When Li2ZnSiTe4 (space group I-4, tetragonal) is calculated with DFT-r2SCAN, the elastic Debye temperature is 193.4 K.
We ran DFT-r2SCAN on CsScS2 (space group P6_3/mmc, hexagonal) (pressure: 1 GPa) and found that its calculated smallest direct gap is 2.931 eV.
We ran N12 on MgSn3Se3Te (space group Pmm2) and found that its volume is 26.6 Å³ per atom.
We ran DFT-r2SCAN on MgIrRuNiC (space group Pmmm) and found that its formation energy is -0.07 eV per atom.
When NaLuRhSb (space group P4_222, tetragonal) is calculated with PET-MAD-S 1.6 (machine-learned potential), the formation energy is -0.49 eV per atom.
We ran MS0 on Pb2SnSiP4 (space group I-4, tetragonal) and found that its volume is 25.3 Å³ per atom.
We ran DFT-r2SCAN on Sr2Pd3CuBi4 (space group P-4m2, tetragonal) and found that its density is 9.114 g/cm³, its mean distance to the nearest neighbour is 2.906 Å, its lattice constant a is 4.782 Å, its lattice constant c is 11.11 Å and its mean distance from the Cu site to its 4 nearest neighbours is 2.763 Å.
When Ti2TaMoC3 (space group P1) is calculated with DFT-PBEsol, the density of states within about 0.4 eV of the Fermi level is 0.409 states/eV per atom and the energy relative to the P-1 order with 80% unlike pairs is -4.577 meV/atom.
When Rb2MgIBr3 (space group Immm, orthorhombic) (pressure: 3 GPa) is calculated with evGW0@PBEsol, the calculated band gap is 5.97 eV.
We ran PET-MAD-S 1.6 (machine-learned potential) on Rb2LiCdF6 (space group Fm-3m, cubic) (-1% (001) biaxial strain) and found that its volume is 14.7 Å³ per atom.
When Co2PtNi (space group Amm2, orthorhombic) (-3% (100) biaxial strain) is calculated with DFT-PBEsol, the longest distance from Ni to its first shell of neighbours is 2.558 Å.
We ran MS2 on alpha-germanium monosulfide (shear strain of +3.6% between the [100] and [010] directions) and found that its hole mass (harmonic mean over directions) is 1.032 m_e. Experiment gives unstrained GeS (orthorhombic layered, Pnma) a hole mass of 2.44 m_e (along c, 77 K, ARPES).
We ran DFT-PBEsol on Hf4CB (space group I4_1md, tetragonal) and found that its volume is 16.8 Å³ per atom.
We ran DFT-HSE06 on NaBaLaBr6 (space group P3) (remark: doubtful) and found that its hole mass (harmonic mean over directions) is 0.881 m_e.
When HfZr3Co4Pt4In4 (space group P-43m, cubic) (parallel (FM) spin order) is calculated with mBEEF, the magnetic moment is 0.48 μB per atom.
When Sn2MgO3 (space group Pmn2_1, orthorhombic) (+2% (001) biaxial strain) is calculated with DFT-r2SCAN, the electron effective mass is 0.48 electron masses.
We ran PET-OMat-S (machine-learned potential) on anti-ThCr2Si2-type Dy2BiO2 (pressure: 2.5 GPa) and found that its volume is 19.8 Å³ per atom.
We ran DFT-r2SCAN on TiZnCd2 (space group P4/mmm, tetragonal) (remark: doubtful: differences from other cells or methods may come from unequal k-meshes, smearings or other settings) and found that its shear modulus (Hill average) is 33.64 GPa, its Young's modulus (Hill average) is 90.01 GPa, its elastic constant C11 is 112.4 GPa, its elastic constant C12 is 97.12 GPa, its elastic constant C13 is 71.48 GPa and its elastic constant C33 is 128.7 GPa.
When ScNbRuIn (space group P4mm, tetragonal) is calculated with BEEF-vdW, the formation energy is -0.30 eV per atom.
We ran DFT-PBEsol on CsBr3 (space group R-3m) and found that its electron effective mass is 1.26 electron masses.
When Cu3Ag3Sn2Bi2 (space group Pm) is calculated with PET-OMat-S (machine-learned potential) (remark: without LO-TO splitting), the highest zone-center phonon is 163 cm⁻¹.
When Ir4CuPt3 (space group Fmm2, orthorhombic) is calculated with PET-OMat-S (machine-learned potential) (remark: without LO-TO splitting), the highest zone-center phonon is 201 cm⁻¹.
When Cs2MoI3Br3 (space group P-3m1, trigonal) (-1% (0001) biaxial strain) is calculated with HSEsol, the magnetic moment is 0.22 μB per atom.
We ran DFT-r2SCAN on Co5Pt6 (space group Immm, orthorhombic) and found that its volume is 14.1 Å³ per atom.